AgTeO4 in P21/c | DFT (r2SCAN) | elastic shear modulus: 67.9 GPa | Young's modulus E: 173 GPa | Poisson coefficient: 0.27 | ρ: 6.97 g/cm3 | bulk modulus −V(∂P/∂V): 111 GPa | A^U: 2.0
Hf2PdSb3 in P-4m2 | DFT (r2SCAN) | elastic shear modulus: 38.9 GPa | Young's modulus E: 104 GPa | Poisson coefficient: 0.34 | ρ: 10.4 g/cm3 | bulk modulus −V(∂P/∂V): 110 GPa | A^U: 1.6
ordered AgAlTe0.5S1.5 in C2 | DFT (r2SCAN) | elastic shear modulus: 18.7 GPa | Young's modulus E: 50.9 GPa | Poisson coefficient: 0.36 | ρ: 4.39 g/cm3 | bulk modulus −V(∂P/∂V): 59.6 GPa | A^U: 0.79
ordered ZrCuGe0.5Si0.5P in P-4m2 | DFT (r2SCAN) | elastic shear modulus: 93.2 GPa | Young's modulus E: 229 GPa | Poisson coefficient: 0.23 | ρ: 6.34 g/cm3 | bulk modulus −V(∂P/∂V): 141 GPa | A^U: 0.11
Ba2As2TeO9 in P-1 | DFT (r2SCAN) | elastic shear modulus: 21.3 GPa | Young's modulus E: 55.7 GPa | Poisson coefficient: 0.31 | ρ: 4.99 g/cm3 | bulk modulus −V(∂P/∂V): 47.6 GPa | A^U: 2.1
LaTaGe3 in P63/mmc | DFT (r2SCAN) | elastic shear modulus: 68.8 GPa | Young's modulus E: 171 GPa | Poisson coefficient: 0.24 | ρ: 8.64 g/cm3 | bulk modulus −V(∂P/∂V): 112 GPa | A^U: 0.01
CrO(AsO4) in P21/c | r2SCAN+U+rVV10 | elastic shear modulus: 57.2 GPa | Young's modulus E: 136 GPa | Poisson coefficient: 0.19 | ρ: 4.41 g/cm3 | bulk modulus −V(∂P/∂V): 65.9 GPa | A^U: 1.5
Ca5Al2Si3O14 in C2/c | DFT (r2SCAN) | elastic shear modulus: 102 GPa | Young's modulus E: 256 GPa | Poisson coefficient: 0.25 | ρ: 3.74 g/cm3 | bulk modulus −V(∂P/∂V): 172 GPa | A^U: 0.48
ordered LaCoGe0.5Si0.5 in P4mm | DFT (r2SCAN) | elastic shear modulus: 33.5 GPa | Young's modulus E: 84.1 GPa | Poisson coefficient: 0.25 | ρ: 6.71 g/cm3 | bulk modulus −V(∂P/∂V): 53.7 GPa | A^U: 2.2
Ba2Pd3AuGe4 in P-4m2 | DFT (r2SCAN) | elastic shear modulus: 28.3 GPa | Young's modulus E: 75.9 GPa | Poisson coefficient: 0.34 | ρ: 8.36 g/cm3 | bulk modulus −V(∂P/∂V): 79.1 GPa | A^U: 0.87
CsGaS3 in P21/c | r2SCAN+rVV10 | elastic shear modulus: 8.4 GPa | Young's modulus E: 21.5 GPa | Poisson coefficient: 0.28 | ρ: 3.51 g/cm3 | bulk modulus −V(∂P/∂V): 16.2 GPa | A^U: 1.8
FePd5Pt6 in Cmmm | DFT (r2SCAN) | elastic shear modulus: 74.4 GPa | Young's modulus E: 201 GPa | Poisson coefficient: 0.35 | ρ: 16.3 g/cm3 | bulk modulus −V(∂P/∂V): 224 GPa | A^U: 0.76
Zn5Al2S8 in I-4m2 | DFT (r2SCAN) | elastic shear modulus: 34.0 GPa | Young's modulus E: 86.9 GPa | Poisson coefficient: 0.28 | ρ: 3.52 g/cm3 | bulk modulus −V(∂P/∂V): 65.6 GPa | A^U: 0.86
Li(NH3)I in Cmc21 | r2SCAN+rVV10 | elastic shear modulus: 5.9 GPa | Young's modulus E: 15.4 GPa | Poisson coefficient: 0.31 | ρ: 2.65 g/cm3 | bulk modulus −V(∂P/∂V): 13.7 GPa | A^U: 0.29
monoclinic FeNbO4 in P2/c | r2SCAN+U | elastic shear modulus: 79.2 GPa | Young's modulus E: 210 GPa | Poisson coefficient: 0.33 | ρ: 5.38 g/cm3 | bulk modulus −V(∂P/∂V): 200 GPa | A^U: 0.31
Na2Mn2(C2O4)(SO3)2·2H2O in C2/c | r2SCAN+U+rVV10 | elastic shear modulus: 17.3 GPa | Young's modulus E: 46.9 GPa | Poisson coefficient: 0.36 | ρ: 2.65 g/cm3 | bulk modulus −V(∂P/∂V): 53.7 GPa | A^U: 1.4
Rb2CaYbBi2 in P-4m2 | r2SCAN+rVV10 | elastic shear modulus: 9.5 GPa | Young's modulus E: 24.5 GPa | Poisson coefficient: 0.28 | ρ: 5.32 g/cm3 | bulk modulus −V(∂P/∂V): 18.7 GPa | A^U: 0.98
EuAu in Pnma | DFT (r2SCAN) | elastic shear modulus: 20.7 GPa | Young's modulus E: 54.8 GPa | Poisson coefficient: 0.32 | ρ: 10.7 g/cm3 | bulk modulus −V(∂P/∂V): 51.4 GPa | A^U: 0.43
La3O3S in R-3 | DFT (r2SCAN) | elastic shear modulus: 45.2 GPa | Young's modulus E: 116 GPa | Poisson coefficient: 0.28 | ρ: 5.58 g/cm3 | bulk modulus −V(∂P/∂V): 89.2 GPa | A^U: 0.08
La2RhIr3Si4 in P-4m2 | DFT (r2SCAN) | elastic shear modulus: 102 GPa | Young's modulus E: 249 GPa | Poisson coefficient: 0.22 | ρ: 10.1 g/cm3 | bulk modulus −V(∂P/∂V): 143 GPa | A^U: 0.47
Mn3CrSn2(PO4)6 in P1 | r2SCAN+U | elastic shear modulus: 38.9 GPa | Young's modulus E: 107 GPa | Poisson coefficient: 0.37 | ρ: 3.83 g/cm3 | bulk modulus −V(∂P/∂V): 137 GPa | A^U: 0.90
Sr2ZnBiN in P21/m | r2SCAN+rVV10 | elastic shear modulus: 30.8 GPa | Young's modulus E: 76.1 GPa | Poisson coefficient: 0.24 | ρ: 6.05 g/cm3 | bulk modulus −V(∂P/∂V): 47.0 GPa | A^U: 0.28
Mn2GaV2Se8 in Imm2 | DFT (r2SCAN) | elastic shear modulus: 26.8 GPa | Young's modulus E: 68.3 GPa | Poisson coefficient: 0.28 | ρ: 5.30 g/cm3 | bulk modulus −V(∂P/∂V): 50.6 GPa | A^U: 0.56
Bi12GeO20 in I23 | DFT (r2SCAN) | elastic shear modulus: 33.1 GPa | Young's modulus E: 84.3 GPa | Poisson coefficient: 0.27 | ρ: 9.10 g/cm3 | bulk modulus −V(∂P/∂V): 62.2 GPa | A^U: 0.55; vs experiment: shear modulus 32 GPa, Young's modulus 82 GPa, Poisson's ratio 0.28, density 9.2 g/cm³ (cubic, X-ray density), bulk modulus 63 GPa (powder, synchrotron X-ray diffraction under pressure)